DFT results

At the PBE level, B<sub>3</sub>Mn<sub>3</sub>Tc<sub>4</sub> in Cmc2<sub>1</sub> shows a largest local spin magnetic moment μ<sub>spin</sub> of 1.650 Bohr magnetons.

According to PBE, Au<sub>2</sub>CoSn in C2/m (pressure: 0.5 GPa) (remark: doubtful: it relaxed to a cell whose proportions differ from the given one's by over 8%) has a magnetization M of 0.48 μ_B/atom.

Experiment gives unstrained HfO2 (phase not stated) an electronic permittivity of 4 (refractive index squared). According to PBEsol, HfO2 in P42/nmc (-3% biaxial strain in the (001) plane, other dimensions held) has a wavenumber of the lowest-lying optical phonon at the Brillouin zone centre (negative if imaginary) of 120.3 cm-1 and a one-third of the trace of the high-frequency dielectric tensor of 5.162.

According to PBE, a sheet of PdTaNbTe6 has a work function φ of 4.67 eV.

According to PBEsol, MnP-type nickel germanide (+2.4% [100] uniaxial strain, lateral dimensions fixed) has a DOS within ~0.2 eV of E<sub>F</sub> of 0.308 states/eV per atom, a ΔE vs. the undeformed cell of 5.424 meV/atom and a stress along the uniaxial loading direction (positive for tension) of 5.403 GPa.

At the LDA level, LaO<sub>6</sub>Sc<sub>2</sub>Y in Cm (+2% equibiaxial strain in (001), other strain components zero) (remark: doubtful) shows a hole eff. mass (directional harmonic avg.) of 2.946 m_0.

In the lab, CuZn (Pm-3m) shows a volume of 12.77 Å³/atom (diffraction). According to rSCAN, beta-brass (CuZn) in Pm-3m has a volume of 12.5 Å^3/atom.

According to optB88-vdW, WReS$_{2}$Se$_{2}$ in P$\bar{6}$m2 (biaxially strained by +2.25% in the (0001) plane) has a DOS within ~0.2 eV of E<sub>F</sub> of 0.652 states/eV per atom and a mean in-plane stress (negative in compression) of 2.875 GPa.

At the PBE+U level, Mn<sub>3</sub>NiO<sub>8</sub>Rb in C2/m shows a largest local spin magnetic moment μ<sub>spin</sub> of 3.220 Bohr magnetons.

According to LDA, an atomically thin sheet of titanium(III) oxychloride has a work function φ of 5.39 eV.

In the lab, AlB2Cr2 (Cmmm) shows a = 2.939, b = 11.06, c = 2.971 Å (powder X-ray diffraction, on the paper's own axes). At the PBEsol level, AlB<sub>2</sub>Cr<sub>2</sub> MAB phase shows a density of 5.484 g/cc, an average nearest-neighbor distance of 2.010 angstrom, an a of 2.902 angstrom, a cell length b of 10.98 angstrom, a cell length c of 2.901 angstrom and an average distance from the Cr site to its 6 nearest neighbors of 2.152 angstrom.

According to r²SCAN+rVV10, Ge4SSeTe2 in Pm has a hole eff. mass (directional harmonic avg.) of 0.511 m_0.